Simulation summary

According to MACE-MPA-0 (machine-learned potential), Ca2NiWO6 (I4/m) (remark: without LO-TO splitting) has a top zone-centre optical mode of 832 cm⁻¹.
At the DFT-PBE level, BaSbCl (Cc) (+1% uniaxial strain along [010]) (remark: without LO-TO splitting) shows a top zone-centre optical mode of 116 cm⁻¹.
At the DFT-PBE level, Ga$_2$S$_2$Se (#44) ((100) plane strained biaxially by +2.4%) (remark: without LO-TO splitting) shows a top zone-centre optical mode of 325 cm⁻¹.
At the DFT (r2SCAN) level, SiGe (#186) ((0001) plane strained biaxially by -4.5%) (remark: without LO-TO splitting) shows a top zone-centre optical mode of 538 cm⁻¹. Measurements on Si0.5Ge0.5 (diamond-type random alloy, Fd-3m) find a highest zone-centre phonon of 490 cm⁻¹ (film, 300 K, Raman scattering).
At the PET-OMat-S (machine-learned potential) level, GaZr$_2$Hf (#225) (remark: without LO-TO splitting) shows a top zone-centre optical mode of 165 cm⁻¹.
According to DFT (r2SCAN), Al$_2$LuYO$_6$ (#164) (remark: without LO-TO splitting) has a top zone-centre optical mode of 866 cm⁻¹.
According to DFT-PBE, wurtzite AlSb (remark: without LO-TO splitting) has a top zone-centre optical mode of 311 cm⁻¹. In experiments on AlSb (F-43m), the highest zone-centre phonon is 319 cm⁻¹ (infrared reststrahlen reflectivity).
At the DFT (LDA) level, H$_4$NF phase I ((0001) plane strained biaxially by -1%) (remark: without LO-TO splitting) shows a top zone-centre optical mode of 3068 cm⁻¹. In the lab, unstrained H4NF (P63mc) shows a highest zone-centre phonon of 2876 cm⁻¹ (powder, Raman spectroscopy).
According to DFT-PBEsol, CuLiSb (#186) (remark: without LO-TO splitting) has a top zone-centre optical mode of 286 cm⁻¹.
At the MACE-MPA-0 (machine-learned potential) level, Al$_2$AsSb (#160) (under uniaxial strain of -3% in the [0001] direction) (remark: without LO-TO splitting) shows a top zone-centre optical mode of 341 cm⁻¹.
According to SevenNet-0+D3(BJ) (machine-learned potential), Mn$_3$LiKO$_6$ (#5) (remark: without LO-TO splitting) has a top zone-centre optical mode of 582 cm⁻¹.
At the DFT-PBEsol level, orthorhombic perovskite TiBaO$_3$ (-2.4% biaxial (001) strain at constant perpendicular cell length) (remark: without LO-TO splitting) shows a top zone-centre optical mode of 529 cm⁻¹. Measurements on unstrained TiBaO3 (Amm2) find a highest zone-centre phonon of 532 cm⁻¹ (Raman scattering).
According to DFT-PBEsol, Hf$_2$LaKO$_6$ (#225) (constrained to the KLaTi$_2$O$_6$ lattice) (remark: without LO-TO splitting) has a top zone-centre optical mode of 1097 cm⁻¹.
According to DFT (r2SCAN), MgS (#156) ((0001) plane strained biaxially by -1%) (remark: without LO-TO splitting) has a top zone-centre optical mode of 431 cm⁻¹. Experimentally, unstrained MgS (Fm-3m) has a highest zone-centre phonon of 240 cm⁻¹ (infrared spectroscopy).
According to DFT-PBEsol, KClF$_4$ (#140) (constrained to the KBrF$_4$ lattice) (remark: without LO-TO splitting) has a top zone-centre optical mode of 549 cm⁻¹.
According to DFT (LDA), PbSnSe$_2$ (#129) (remark: without LO-TO splitting) has a top zone-centre optical mode of 133 cm⁻¹.